First-principles data

Q: What does r2SCAN meta-GGA give for Ca3HfCrO7 [I4mm, #107]?
A: The density of states within about 0.4 eV of the Fermi level is 0.243 states/eV per atom, the spin polarisation near the Fermi level is 99.66 % and the largest spin moment on one atom is 1.995 μB.

Task: estimate the r²SCAN+D3(BJ) result for xenon difluoride (XeF2) [I4/mmm, #139] (+1.5% uniaxial strain along [001]).
Answer: volume 21.0 Å³/atom

Task: estimate the HSEsol result for C4H20B4Cl2N2O6 [P-1, #2].
Answer: theoretical smallest direct gap 5.370 eV

Q: What does r²SCAN+D3(BJ) give for ScGaCl6 [C2, #5]?
A: The volume is 24.4 Å³/atom.

Q: What does r2SCAN meta-GGA give for ilmenite-type calcium stannate (-1.5% biaxial strain in the (0001) plane)?
A: The volume is 13.2 Å³/atom.
Measurements on unstrained CaSnO3 (R-3) find a volume of 13.29 Å³/atom (diffraction).

Task: estimate the r2SCAN meta-GGA result for strontium pyroniobate (Sr2Nb2O7) [C2/m, #12].
Answer: hole mass (harmonic mean over directions) 1.981 m_e, shear modulus (Hill average) 21.93 GPa, Young's modulus (Hill average) 60.34 GPa, Poisson's ratio (Hill average) 0.376 and longitudinal speed of sound in a polycrystal 5.259 km/s

Q: What does PET-OMat-S (machine-learned potential) give for PdPbS [Pca21, #29]?
A: The shear modulus (Hill average) is 21.15 GPa, the Young's modulus (Hill average) is 58.22 GPa, the Poisson's ratio (Hill average) is 0.376, the longitudinal speed of sound in a polycrystal is 3.445 km/s, the transverse speed of sound in a polycrystal is 1.534 km/s and the elastic Debye temperature is 185.9 K.

Q: What does r2SCAN meta-GGA give for Y2WMoSi2C [Cm, #8]?
A: The volume is 17.6 Å³/atom.

Task: estimate the DFT (PBEsol) result for Co5Pt2PdNi2 [P4/mmm, #123].
Answer: volume 11.9 Å³/atom

Q: What does r²SCAN+D4 give for Ba2Au6Tl5In [Pm]?
A: The energy of formation is -0.39 eV/atom.

Task: estimate the DFT (PBEsol) result for Zr5MnSb3 [P63/mcm] (spins ferromagnetic).
Answer: net moment 0.14 μB/atom

Q: What does r²SCAN+rVV10 give for SrScNi2Ga2 [P-3m1, #164]?
A: The energy of formation is -0.53 eV/atom.

Task: estimate the PET-OMat-S (machine-learned potential) result for Eu2CuAu3Si4 [C222, #21].
Answer: bulk modulus 96 GPa

Q: What does DFT (PBEsol) give for GaAl2P3 [Cc, #9] (+2% uniaxial strain along [100])?
A: The mean electron mass is 0.34 m_e.

Q: What does N12-SX give for W2SSeTe2 [P3m1, #156] (remark: doubtful)?
A: The theoretical band gap is 0.63 eV.

Q: What does DFT (PBEsol) give for ZrHfGaC [P3m1] (on the lattice of ZrNbGaC)?
A: The density of states within about 0.4 eV of the Fermi level is 0.390 states/eV per atom.

Task: estimate the r2SCAN meta-GGA result for InAl2N2Sb [P3m1, #156].
Answer: density 4.880 g/cm³, mean distance to the nearest neighbour 2.076 Å, lattice constant a 3.240 Å, lattice constant c 11.93 Å and mean distance from the Sb site to its 4 nearest neighbours 3.111 Å

Q: What does PET-MAD-S 1.6 (machine-learned potential) give for Ag2ZnIn2S5 [Cm, #8]?
A: The energy of formation is -0.66 eV/atom.

Q: What does WC give for tetragonal SrZrO3 [I4/mcm]?
A: The theoretical band gap is 3.64 eV.

Q: What does r²SCAN+D3(BJ) give for SrBi2S4 [R3m] (R3m order with 10% unlike pairs)?
A: The density is 5.809 g/cm³, the mean distance to the nearest neighbour is 2.819 Å, the lattice constant a is 4.106 Å and the lattice constant c is 74.46 Å.

Q: What does PET-MAD-S 1.6 (machine-learned potential) give for SrHg2P2 [P-3m1, #164]?
A: The volume is 24.3 Å³/atom.

Task: estimate the DFT-LDA result for Sn5SSe9 [P3m1, #156] (remark: doubtful: it includes the strain energy of another functional's geometry).
Answer: energy of formation -0.36 eV/atom

Q: What does DFT (PBEsol) give for Ta5W4 [P-3m1, #164]?
A: The energy of formation is -0.09 eV/atom.

Q: What does HISS give for In4Bi3Sb [I4mm, #107] (remark: doubtful: it relaxed to a cell whose proportions differ from the given one's by over 8%)?
A: The theoretical band gap is 0.00 eV.

Task: estimate the r2SCAN meta-GGA result for Ca7Bi3O2 [I4/mmm].
Answer: volume 25.2 Å³/atom

Task: estimate the DFT (PBEsol) result for Mn2CrGa3 [P4/mmm, #123] (remark: not the ground state).
Answer: net moment 0.18 μB/atom

Q: What does DFT (PBEsol) give for TiRhCoCu [F-43m]?
A: The density of states within about 0.2 eV of the Fermi level is 1.102 states/eV per atom, the mean Fermi velocity is 2.006 10⁵ m/s, the spin polarisation near the Fermi level is -46.68 %, the shear modulus (Hill average) is 56.09 GPa, the Young's modulus (Hill average) is 154.5 GPa and the elastic constant C11 is 237.7 GPa.

Q: What does r²SCAN+SOC give for Mg4PdCu2 [R-3m, #166]?
A: The density of states within about 0.2 eV of the Fermi level is 0.346 states/eV per atom.

Q: What does r2SCAN meta-GGA give for BaRhPb3 [I4mm, #107]?
A: The energy of formation is -0.50 eV/atom.

Q: What does DSH give for scandium niobate (ScNbO4) [Cmmm, #65]?
A: The theoretical band gap is 4.32 eV.
In experiments on ScNbO4 (monoclinic wolframite-type, P2/c), the band gap is 4.8 eV (powder, UV-vis diffuse reflectance).

Task: estimate the rev-vdW-DF2 result for TiSnS2Te2 [P-3m1] (remark: doubtful: it relaxed to a cell whose proportions differ from the given one's by over 8%).
Answer: reflectance at 589 nm 43.93 %, refractive index at 589 nm 2.713, extinction coefficient at 589 nm 2.360, refractive index at 193 nm 0.710 and extinction coefficient at 193 nm 1.946

Q: What does MEAM (force field) give for Ni2Co7 [Immm, #71] (+2% biaxial strain in the (100) plane)?
A: The volume is 11.3 Å³/atom.